Benchmark for Hg3S2ICl (C2/m)

Density
- calculated, r²SCAN+rVV10: 6.98 g/cm³
- measured: 7.13 g/cm³ (monoclinic, calculated from X-ray cell)

Volume
- calculated, r²SCAN+rVV10: 28.16 Å³/atom
- measured: 27.56 Å³/atom (diffraction)